{"formula": "cubic KTaO₃", "case": "-2% biaxial strain in the (001) plane", "xc": "PBE", "volume [A^3/atom]": 12.7, "lab value": "unstrained KTaO3 (Pm-3m): volume 12.69 Å³/atom (298 K, diffraction)"}
{"formula": "Hg1 Li1", "sg": "R3̄m, No. 166", "xc": "PET-MAD-S 1.6 (machine-learned potential)", "volume [A^3/atom]": 19.6, "lab value": "Hg1 Li1 (Pm-3m): volume 17.76 Å³/atom (diffraction)"}
{"formula": "RhPtCu2Al8", "sg": "C222", "xc": "PBE", "volume [A^3/atom]": 15.5}
{"formula": "La3 O6 Y1", "sg": "Pm, No. 6", "xc": "PBE", "volume [A^3/atom]": 15.9}
{"formula": "AlInO3", "sg": "R3c", "case": "at 15 GPa", "xc": "PBE", "volume [A^3/atom]": 9.7}
{"formula": "ordered MgS₀.₈₇₅Se₀.₁₂₅", "sg": "P3m1, No. 156", "xc": "MACE-MPA-0 (machine-learned potential)", "volume [A^3/atom]": 23.7}
{"formula": "ordered Sn₀.₅Ge₀.₅Se₀.₂₅S₀.₂₅Te₀.₅", "sg": "Pm, No. 6", "case": "-1.5% biaxial strain in the (001) plane", "xc": "rev-vdW-DF2", "volume [A^3/atom]": 27.0}
{"formula": "Cd2SSe", "sg": "P3m1", "case": "+1% uniaxial strain along [0001]", "xc": "r²SCAN+D4", "volume [A^3/atom]": 26.9}